- alpha-As2Te3, -4.5% uniaxial strain along [001], other dimensions held: HSE06+D3(BJ) computed VBM–CBM gap 0.5 eV [experiment: unstrained As2Te3 (C2/m): band gap 1.0 eV (298 K)]
- NaIO3 in R3m: AM05 computed VBM–CBM gap 2.4 eV
- wurtzite LaN in P63mc: GW (G0W0@HSE06) computed VBM–CBM gap 2.2 eV
- AgCu2SbSe4 in I-42m: mTASK computed VBM–CBM gap 0.0 eV
- trigonal GeSi4C5 in P3m1: HSE06 computed VBM–CBM gap 2.3 eV
- YB in R-3m: OFR2 computed VBM–CBM gap 0.0 eV
- 2H-WTe2 in P63/mmc, -1.6% uniaxial strain along [0001]: DD-RSH-CAM computed VBM–CBM gap 1.2 eV [experiment: WTe2 (6-layer polytype, Pmn21): band gap 0.03 eV (film, doped, 2 layers, 10 K, ARPES)]
- ScHfIr2 in C2/m: HSE06 computed VBM–CBM gap 0.0 eV
- tetragonal PbMgBiH in P4/nmm: vdW-DF3-opt1 computed VBM–CBM gap 0.0 eV
- NbRu2Al in Fm-3m, +1.6% uniaxial strain along [001]: r²SCAN computed VBM–CBM gap 0.0 eV
- tetragonal V4MoC4 in I4/m: LDA computed VBM–CBM gap 0.0 eV
- monoclinic Na2In3Br5 in C2/m: rev-vdW-DF2 computed VBM–CBM gap 2.0 eV
- ScPt2Zn in I4/mmm: vdW-DF3-opt1 computed VBM–CBM gap 0.0 eV
- tetragonal WFe3Si2 in P4/mmm, +1.5% uniaxial strain along [100]: HSE06 computed VBM–CBM gap 0.0 eV
- tetragonal BaAuGa3 in I4mm: PBEsol computed VBM–CBM gap 0.0 eV
- orthorhombic GaAl3Sb3As in Pmm2, +1.5% biaxial strain in the (100) plane, other dimensions held: PBE0-1/3 computed VBM–CBM gap 2.3 eV